orthorhombic Ce2NSBr2 [Pmc2_1, No. 26]
functional: r²SCAN+rVV10
magnetic moment: 0.0 μB per atom

hexagonal Ti4NiInN2 [P-6m2, No. 187]
functional: DFT-r2SCAN
field gradient Vzz (Ni): 0.43 ×10²¹ V/m²
field gradient's asymmetry (Ni): 0.00
quadrupole coupling size (Ni): 1.68 MHz
highest NQR line (Ni): 0.840 MHz
field gradient Vzz (In): -20.5 ×10²¹ V/m²
field gradient's asymmetry (In): 0.00

cubic Rb2LiYF6 [Fm-3m, No. 225]
functional: DFT-r2SCAN
volume: 16 Å³ per atom

orthorhombic Pd4PtSn [Cmmm, No. 65]
functional: DFT-r2SCAN
formation energy: -0.3 eV per atom

orthorhombic TiCoZn [Cmcm, No. 63]
functional: DFT-r2SCAN
elastic constant (C11): 226 GPa
elastic constant (C12): 125 GPa
elastic constant (C13): 80.1 GPa
elastic constant (C22): 209 GPa
elastic constant (C23): 115 GPa
elastic constant (C33): 210 GPa

orthorhombic Bi3AuO6 [Cmc2_1, No. 36]
functional: DFT-r2SCAN
volume: 16 Å³ per atom

orthorhombic Mg2Hg [Pnma, No. 62]
functional: DFT-r2SCAN
reflectance (450 nm): 80 %
reflectance (550 nm): 77 %
reflectance (633 nm): 77 %
reflectance (650 nm): 76 %

orthorhombic Mn2CoIn [Imm2, No. 44]
functional: DFT-r2SCAN
formation energy: 0.0 eV per atom

Bi3SbO7 [C2221]
functional: DFT-r2SCAN
electrons per atom (filled shells, Sb 5p): 1.1
band centre from the valence band top (filled shells, Sb 5p): -5.44 eV
electrons per atom (filled shells, O 2p): 5.0
band centre from the valence band top (filled shells, O 2p): -3.07 eV

Th4Sb3N4 [Amm2]
functional: DFT-r2SCAN
width of hyperbolic range: 0.94 eV
mean interband ε2 from 800 to 2500 nm: 9.7

triclinic CsPa2Br8 [P-1, No. 2]
functional: r²SCAN+rVV10 shifted to the HSE06 gap
refractive index at long wavelengths: 1.87
electronic permittivity: 3.49
refractive index at 589 nm: 2.02
birefringence at long wavelengths: 0.145
birefringence at 589 nm: 0.367
onset of direct absorption at 1 per μm: 1.68 eV

trigonal Rb3NaCd2F9 [P-3m1, No. 164]
functional: DFT-r2SCAN
formation energy: -2.6 eV per atom

rhombohedral MgIn6Cl8 [R-3, No. 148]
functional: r²SCAN+rVV10
quadrupole coupling size (In): 123 MHz
highest NQR line (In): 20.3 MHz

trigonal CsSmMgCl6 [P312, No. 149]
functional: r²SCAN+rVV10
formation energy: -2.5 eV per atom

monoclinic Rb7Fe2O8 [P2_1/c, No. 14]
functional: r²SCAN+U
hole mass (along b): 13 m_e
hole mass (along a): 16 m_e

hexagonal CaNi2In9 [P6/mmm, No. 191]
functional: DFT-r2SCAN
colour CIELAB (L*): 86
colour CIELAB (a*): 2
colour CIELAB (b*): 1
colour CIELAB (C*): 2

sanguite (KCuCl3) [P2_1/c, No. 14]
functional: r²SCAN shifted to the HSE06 gap
refractive index at 589 nm (at 39° from a): 1.67
refractive index at 589 nm (along b): 1.88
refractive index at 589 nm (at 46° from c): 2.00
observed: refractive index 1.78 (at 589 nm, middle principal value)

triclinic CaAl2Si6O16 [P1, No. 1]
functional: DFT-r2SCAN
bulk over shear modulus: 0.81
longitudinal sound speed: 5.00 km/s
transverse sound speed: 3.42 km/s
mean sound speed: 3.72 km/s
Debye temperature: 459 K
minimum lattice thermal conductivity: 1.1 W/(m K)

inverse Heusler Mn2RhGa [F-43m, No. 216]
functional: DFT-r2SCAN
nearest neighbours (Mn–Mn): 2.62 Å
nearest neighbours (Mn–Rh): 2.62 Å
nearest neighbours (Rh–Ga): 2.62 Å

tetragonal Zr2NbGa [P4/mmm, No. 123]
functional: DFT-r2SCAN
mean Bader basin volume (Zr): 16.9 Å³
mean Bader basin volume (Nb): 22.4 Å³
mean Bader basin volume (Ga): 22.1 Å³

Rb2NiO2 [I4/mmm]
functional: r²SCAN+U
mean Bader charge (Rb): 0.83 e
mean Bader charge (Ni): 0.74 e
mean Bader charge (O): -1.20 e

LaPtCu4 [P-6m2]
functional: DFT-r2SCAN
permittivity at 633 nm (ε1): -5.2
permittivity at 633 nm (ε2): 13

Heusler Pd2TiAl [Fm-3m, No. 225]
functional: DFT-r2SCAN
bulk modulus: 172 GPa

monoclinic CsSrTaS4 [P2_1/m, No. 11]
functional: r²SCAN+rVV10
hole mass (along b): 0.57 m_e
hole mass (along a): 4.0 m_e
hole mass (normal to the ab plane): 20 m_e